Computed values

chalcopyrite MgSiN2 [I-42d] by DFT-PBEsol -> static relative permittivity 9.1; vs lab value: MgSiN2 (Pna21): static permittivity 9.5 (powder)